{"compound": "Y₇PS₅", "space_group": "C2/m, no. 12", "method": "r²SCAN", "volume [Å³ per atom]": 22.2}
{"compound": "Y₂Ni₄Sn₃", "space_group": "Cmce, no. 64", "method": "r²SCAN", "interband ε2 (0.5 eV)": 74, "interband ε2 (0.75 eV)": 50, "interband ε2 (1 eV)": 35, "interband ε2 (1.25 eV)": 29, "interband ε2 (1.5 eV)": 20, "interband ε2 (2 eV)": 14}
{"compound": "SrMg₂Au₂Ga₂", "space_group": "R3̄m, no. 166", "method": "r²SCAN", "wavelength (dip in reflectance) [nm]": 520, "reflectance (dip in reflectance) [%]": 42}
{"compound": "Mn5Si", "space_group": "Cmmm", "method": "r²SCAN", "plasma frequency [eV]": 3.48, "rms Fermi velocity [×10⁵ m/s]": 3.53, "resistivity times mean free path [×10⁻¹⁶ Ω m²]": 15.3, "lowest plasma frequency [eV]": 2.69, "highest plasma frequency [eV]": 3.87, "resistivity times mean free path along best axis [×10⁻¹⁶ Ω m²]": 12.7}
{"compound": "Sc₂Ir₅InB₂", "space_group": "P4/mbm, no. 127", "method": "r²SCAN", "bulk modulus [GPa]": 233}
{"compound": "Rb3Ho(AsO4)2", "space_group": "P-3m1", "method": "r²SCAN", "hole mass (in the ab plane) [m_e]": 9.7, "hole mass (along c) [m_e]": 4.8}
{"compound": "YSc2Cu2", "space_group": "P4/mbm", "method": "r²SCAN", "magnetic moment [μB per atom]": 0.00}
{"compound": "CsSr2YBr8", "space_group": "P2/m", "method": "r²SCAN + SOC", "valence spin splitting [meV]": 0.00, "valence spin splitting coefficient α [eV Å]": 0.00, "conduction spin splitting [meV]": 0.00, "conduction spin splitting coefficient α [eV Å]": 0.00}
{"compound": "Ti2Te", "space_group": "Cmcm", "method": "r²SCAN", "mean interband ε2 from 800 to 2500 nm": 35}
{"compound": "Co21Ga2B6", "space_group": "Fm-3m", "method": "r²SCAN", "mean Bader charge (Co) [e]": 0.09, "mean Bader charge (Ga) [e]": 0.50, "mean Bader charge (B) [e]": -0.47}
{"compound": "Sc₂Rh₄Pd₂B", "space_group": "I4/mmm, no. 139", "method": "r²SCAN", "magnetic moment [μB per atom]": 0.13}
{"compound": "Co₂MnSn", "space_group": "P4/mmm, no. 123", "expt.": "Co2MnSn (Fm-3m): volume 13.57 Å³/atom (diffraction)", "method": "r²SCAN", "volume [Å³ per atom]": 13.3}
{"compound": "Ca₂CuSn₃", "space_group": "Pmm2, no. 25", "method": "r²SCAN", "formation energy [eV per atom]": -0.45}
{"compound": "La₂YMg₆", "space_group": "P6/mmm, no. 191", "method": "r²SCAN", "states at the Fermi level [per eV per atom]": 0.79}
{"compound": "Ti₂GeO₆", "space_group": "Ibam, no. 72", "method": "HSE06", "computed least direct gap [eV]": 5.67, "computed band gap with spin-orbit coupling [eV]": 5.67}
{"compound": "ZnNiPdO₄", "space_group": "Imma, no. 74", "method": "r²SCAN+U", "distance to the next valence band of its spin [eV]": 0.22}